A (1 0 -1) slab of sodium yttrium bromide (space group P21/c) (Br termination above Br, from the bulk band edges) was studied in r2SCAN+rVV10, where its valence band maximum below the vacuum level equals 7.60 eV. A (1 0 0) slab of Na2Pd(NO3)4 (space group P21/c) (O termination above O and N, from the bulk band edges) was studied in r2SCAN, where its valence band maximum below the vacuum level equals 6.40 eV. A (0 0 1) slab of chalcopyrite zinc tin antimonide (half a plane of Sb termination above ZnSn, from the bulk band edges) was studied in HSE06, where its valence band maximum below the vacuum level equals 4.77 eV. A (10-11) slab of Na2Mn3Cl8 (space group R-3m) (Cl termination above Cl and 2 Mn, from the bulk band edges) was studied in HSE06, where its valence band maximum below the vacuum level equals 7.66 eV. The (1110) surface of Mg3Hg2Se5 (space group I-4m2) (ending in Mg3Hg2Se5 over Mg3Hg2Se5, from the bulk band edges) was studied in HSE06, where its valence band maximum below the vacuum level equals 6.07 eV. Within HSE06, a (0 1 1) slab of C10H20CaN2O8S2 (space group P-1) (O termination above 2 H, from the bulk band edges) is found to have a valence band maximum below the vacuum level of 7.71 eV. A (1 1 1) slab of TiMnIrGe (space group F-43m) (Ti termination above Ir, from the bulk band edges) was studied in r2SCAN, where its valence band maximum below the vacuum level equals 3.32 eV. A (10-10) slab of Ba3(BO3)P (space group P63/mmc) (2 O termination above Ba2B, from the bulk band edges) was studied in r2SCAN, where its valence band maximum below the vacuum level equals 2.32 eV. A (0 0 1) slab of Hf7ZrO16 (space group P1) (2 O termination above 2 O, 2 Hf, 2 Hf, 2 O, 2 O, 2 O, 2 O and HfZr, from the bulk band edges) was studied in HSE06, where its valence band maximum below the vacuum level equals 8.79 eV. Within HSE06, a (1 0 1) slab of Ba2Zn3As2O2 (space group I4/mmm) (half a plane of ZnO termination above As, from the bulk band edges) is found to have a valence band maximum below the vacuum level of 4.28 eV. The (010) surface of SrYAgTe3 (space group Cmcm) (ending in Sr over 2 Te, from the bulk band edges) was studied in r2SCAN+rVV10, where its valence band maximum below the vacuum level equals 3.47 eV. Within r2SCAN, the (110) surface of Bi2SiO5 (space group Cmc21) (ending in Bi over O, from the bulk band edges) is found to have a valence band maximum below the vacuum level of 5.07 eV. Within HSE06, the (100) surface of Ca2Sn3O8 (space group C2/m) (ending in Ca over 4 O, from the bulk band edges) is found to have a valence band maximum below the vacuum level of 5.27 eV. Within r2SCAN, a (1 0 0) slab of Bi10O12(SeO4)3 (space group C2) (BiO termination above O, from the bulk band edges) is found to have a valence band maximum below the vacuum level of 6.40 eV. Within r2SCAN, the (001) surface of α-Cu2P2O7 (space group C2/c) (ending in Cu over 2 O, from the bulk band edges) is found to have a valence band maximum below the vacuum level of 7.09 eV. Within r2SCAN, a (1 1 1) slab of ZrRhBi (space group F-43m) (Zr termination above Rh, from the bulk band edges) is found to have a valence band maximum below the vacuum level of 3.61 eV. A (0 1 -1) slab of FeNbF6 (space group P-1) (F termination above 2 F, from the bulk band edges) was studied in HSE06, where its valence band maximum below the vacuum level equals 6.25 eV. A (0 0 1) slab of Gd2ZrO5 (space group Cmcm) (Gd termination above O, from the bulk band edges) was studied in HSE06, where its valence band maximum below the vacuum level equals 4.87 eV. Within r2SCAN+U, a (0 0 1) slab of SrNiRuO6 (space group C2) (half a plane of Sr termination above 3 O, from the bulk band edges) is found to have a valence band maximum below the vacuum level of 3.41 eV. A (0 0 1) slab of Cu2(PO4)F (space group C2/c) (half a plane of Cu termination above OF, 2 O, Cu, O, P, P, O, Cu, 2 O, OF and 2 Cu, from the bulk band edges) was studied in HSE06, where its valence band maximum below the vacuum level equals 8.26 eV. A (0 0 1) slab of MgSnAsP (space group Cc) (half a plane of AsP termination above MgSn, from the bulk band edges) was studied in HSE06, where its valence band maximum below the vacuum level equals 5.69 eV. Within HSE06, the (11-20) surface of MgZnO2 (space group P3m1) (ending in MgZnO2 over MgZnO2, from the bulk band edges) is found to have a valence band maximum below the vacuum level of 6.61 eV. Within r2SCAN, the (110) surface of Na3VOS3 (space group Cmc21) (ending in NaS over Na, from the bulk band edges) is found to have a valence band maximum below the vacuum level of 5.65 eV. A (10-11) slab of lanthanum fluoride (space group P-3c1) (F termination above half a plane of F, half a plane of F and La, from the bulk band edges) was studied in HSE06, where its valence band maximum below the vacuum level equals 9.89 eV. Experiment gives LaF3 (P-3c1) an ionisation energy of 11.7 eV (film, ultraviolet photoemission threshold).